First-principles data

## Na3AlF6 (I4/mmm, No. 139)
DFT-PBEsol results
me*: 0.61 m₀

## Pb3Sn2S2Te3 (R3m, No. 160)
r2SCAN0 results
theoretical smallest direct gap: 1.372 eV

## wolframite-type GaTaO4 (P2/c, No. 13)
DFT-PBEsol results
remark: without LO-TO splitting
highest optical phonon frequency at Γ: 821 cm-1

## C40 CrSi2 (P6_222, No. 180), (0001) biaxial strain, ε = -1.5%
PET-MAD-S 1.6 (machine-learned potential) results
E_strained − E_unstrained: 6.455 meV per atom
average of the two in-plane principal stresses (tension taken as positive): -6.113 GPa

## ordered AlP0.4As0.6 (I-4m2, No. 119), at 1 gigapascals
mBJ results
median ħω of optical transitions: 5.246 eV

## CoRuNi4Zn2C2 (I4/mmm, No. 139)
DFT-r2SCAN results
mean atomic volume: 10.7 Å³ per atom

## AgAl4 (R-3m, No. 166), under uniaxial strain of -1.2% in the [1-100] direction
HISS results
mean density of states in a window of roughly ±0.2 eV centred on EF: 0.240 states/eV per atom
E_strained − E_unstrained: 1.331 meV per atom
σ_uniaxial (tensile > 0): -1.777 GPa

## Fe5Ge2Si (Fmmm, No. 69)
PBEsol+DMFT results
remark: not the ground state
largest long-lived d-shell local moment in the paramagnetic state: 2.398 μ_B
largest instantaneous d-shell magnetic moment: 2.637 μ_B

## CrWRh10 (Cm)
WC results
remark: doubtful: it includes the strain energy of another functional's geometry
ΔEf: -0.10 eV atom⁻¹

## CS2 (Pbcn, No. 60)
r2SCAN+rVV10 results
harmonic mean of the directional hole effective masses: 1.428 m₀

## C3H12AlN (R3m, No. 160)
MVS results
me*: 1.54 m₀

## WSSe, sheet
DFT-r2SCAN results
average nearest-neighbor distance: 2.455 Å
thickness between the outermost atoms: 3.223 Å
cell parameter a: 3.248 Å
avg. NN distance at the W site (6 neighbors): 2.473 Å

## rocksalt InP
sX-LDA results
mean atomic volume: 20.2 Å³ per atom
observed: InP (F-43m): volume = 25.27 Å³/atom (diffraction)

## FeNi2B (Pnma, No. 62), (001) biaxial strain, ε = +0.5%
DFT-PBEsol results
mean atomic volume: 9.3 Å³ per atom

## NbMn2Te6 (C2/m), on the lattice of NbTi2Te6
DFT-HSE06 results
theoretical VBM–CBM gap: 0.00 eV

## Pd2Co3In3 (P-62m), on the lattice of Pd2Au3In3
vdW-DF-C09 results
remark: doubtful
mean density of states in a window of roughly ±0.2 eV centred on EF: 1.159 states/eV per atom

## Sc2Cu2Al2InSn (Cmmm, No. 65), (100) biaxial strain, ε = +2.25%
mBEEF results
theoretical VBM–CBM gap: 0.00 eV

## C5H16N2O10P2 (P-1), at 2 GPa
rVV10 results
mean atomic volume: 8.2 Å³ per atom
observed: C5H16N2O10P2 (P-1) at ambient pressure: volume = 8.76 Å³/atom (193 K, diffraction)

## TaRu (P4/mmm), -1% biaxial strain in the (100) plane
DFT-HSE06 results
mean density of states in a window of roughly ±0.2 eV centred on EF: 0.656 states/eV per atom
⟨vF⟩: 7.688 10⁵ m/s

## TiPt7 (P-6m2)
DFT-PBEsol results
ΔEf: -0.40 eV atom⁻¹

## Eu3SnSeTe3 (R3m)
DFT-PBEsol results
mean density of states in a window of roughly ±0.2 eV centred on EF: 1.371 states/eV per atom
spin polarization P close to the Fermi level: 98.05 %
largest local spin magnetic moment μ_spin: 6.872 μ_B

## PbHgSe2 (P3m1, No. 156)
SCAN results
remark: doubtful: it includes the strain energy of another functional's geometry
ΔEf: -0.34 eV atom⁻¹

## KNaMnCl6 (P312, No. 149)
MACE-MPA-0 (machine-learned potential) results
remark: without LO-TO splitting
highest optical phonon frequency at Γ: 309 cm-1

## Nb6NiPt (Pm-3, No. 200)
SG4 results
VRH Poisson's ratio: 0.313
longitudinal acoustic velocity (polycrystalline average): 5.684 km/s
shear sound speed (polycrystalline): 2.967 km/s
Debye characteristic temperature from elastic data: 388.8 K